Computed values

Formula	Symmetry	Case	Functional	Remark	Result	observed
D03 Mn3Ga	-	[110] axis strained uniaxially by +1.5%	DFT (PBEsol)	-	mean atomic volume 11.6 Å³ per atom	-
orthorhombic Rb2Au2Ti2PN3	Fmm2, orthorhombic	-	DFT (PBEsol)	-	lattice parameter a 6.513 Å; unit cell dimension b 8.788 Å; c-axis length 16.48 Å; ρ_calc 5.167 g/cm^3; mean nearest-neighbour (NN) spacing 2.145 Å	-
trigonal magnesium zinc sulfide MgZn3S4	P3m1, trigonal	lattice parameters set to CdZn3S4 values	HSE06@PBE	-	calculated direct gap E_g,dir 3.414 eV	Zn0.75Mg0.25S (alloy, P63mc): band gap = 3.95 eV (film, 300 K, optical transmission)
CuAu-ordered InGaSb2	P-4m2, tetragonal	-	LAK	doubtful: it includes the strain energy of another functional's geometry	energy relative to the R-3m phase -382.8 meV/atom	-
tetragonal gold oxide AuO2	I41/amd, tetragonal	-	DFT (PBEsol)	-	heat of formation 0.23 eV/atom	-
cubic intermetallic Ca2NdIn	Fm-3m, cubic	-	DFT (PBE)	-	lattice parameter a 8.048 Å; ρ_calc 4.322 g/cm^3; mean nearest-neighbour (NN) spacing 3.485 Å	-
LuIn2GaO6	R3	-	DFT (PBE)	-	average electron effective mass 0.23 m₀	-
sinoite (Si2N2O)	-	(010) plane strained biaxially by -2.4%	PET-OMAD-S+D3(BJ) (machine-learned potential)	-	softest optical mode frequency at q = 0 (negative if unstable) 167.3 1/cm	-
NaMgSb	P4/nmm	-2.4% biaxial strain in the (001) plane	MS2	-	mean atomic volume 26.2 Å³ per atom	unstrained NaMgSb (P4/nmm): volume = 27.57 Å³/atom (diffraction)
trigonal titanium tantalum niobium nitride TiTaNb2N4	P3m1, trigonal	(0001) plane strained biaxially by +3%	DFT (r2SCAN)	-	D(E) averaged from about 0.2 eV below to about 0.2 eV above E_F 0.324 states/eV per atom; strain-induced change in total energy 40.63 meV/atom; ⟨σ_∥⟩ (tension positive) 19.90 GPa	-
rhombohedral Ga2Al2AsSb3	R3m, rhombohedral	[0001] axis strained uniaxially by -1.5%	DFT (LDA)	-	mean atomic volume 26.3 Å³ per atom	-
SnGe4S2Se3	R3m	+1% biaxial strain in the (10-10) plane	PET-OMat-S (machine-learned potential)	-	strain-induced change in total energy 0.719 meV/atom; ⟨σ_∥⟩ (tension positive) 0.497 GPa	-